crystal & symmetry & system & measured & theory & calculated band gap [eV] \\
\hline
ordered Sc0.5Al0.5N (10-10) & No. 166 & 4.4 Å film & - & HSE & 1.09 \\
ordered SrSe0.25S0.75 & No. 221 & - & - & r²SCAN+D3(BJ) & 2.80 \\
cupric oxide (101) & No. 131 & 5.0 Å film & - & vdW-DF-cx & 0.00 \\
Sb2SeTe2 & Pm & - & Sb2SeTe2 (alloy, R-3m): band gap 0.42 eV (98 K, FTIR) & HSE & 0.55 \\
potassium hexafluorosilicate & - & (110) surface slab, about 12 Å thick & - & HSE & 8.73 \\
Li2AgAlN2 & Pmn21 & - & - & HSE06@PBE & 1.41 \\
magnesium germanium nitride (11-20) & No. 156 & 6.4 Å film & MgGeN2 (Pna21): band gap 4.28 eV (film, optical transmittance) & PBE+D3 & 1.15 \\
YAl2Ge2 (11-20) & No. 164 & 6.4 Å film & - & GGA-PBEsol & 0.00 \\
aluminum nitride & No. 225 & - & AlN (hexagonal, P63mc): band gap 6.0 eV & HSE & 5.98 \\
Rh2Co4Ni & Imm2 & (100) surface, 3.9 Å film & - & GGA-PBE & 0.00 \\
Cd2Zn3S3Se2 & R3m & (11-20) surface, 4.0 Å film & - & HSE & 3.49 \\
CsCl-type ScRu (110) & - & 13.4 Å film & - & GGA-PBE & 0.00 \\
ordered Sb2S2.5Se0.5 & No. 8 & two-dimensional structure, 1 layer & - & HSE06@PBE & 1.17 \\
zinc-blende cadmium selenide & No. 216 & - & band gap 1.7 eV (sphalerite, 300 K, direct) & r²SCAN+D3(BJ) & 1.08 \\
ZrGa3 & I4/mmm & (100) surface, 3.9 Å film & - & GGA-PBEsol & 0.00 \\
KTlTiF6 & No. 156 & - & - & GW (G0W0 from PBEsol) & 7.52 \\
Sb4S3Te3 & Cm & - & - & GGA-PBEsol & 0.00 \\
magnesium oxide (110) & No. 216 & 16.3 Å film & bulk MgO (Fm-3m): band gap 7.8 eV & r²SCAN & 3.59 \\
nickel germanide (11-20) & No. 166 & 5.6 Å film & - & GGA-PBEsol & 0.00 \\
SnGeSi10 & No. 6 & - & - & PBE0@PBE & 1.37 \\
zinc (001) & No. 225 & 7.7 Å film & bulk Zn (P63/mmc): band gap 0 eV (a metal, no gap) & GGA-PBEsol & 0.00 \\
C14 HfAl2 & P63/mmc & (10-10) surface, 9.1 Å film & - & r²SCAN+D3(BJ) & 0.00 \\
TiSiC2 & P3m1 & (11-20) surface, 6.5 Å film & - & HSEsol & 1.64 \\
ullmannite-type PdSbS (001) & - & 9.4 Å film & - & r²SCAN+rVV10 & 0.00 \\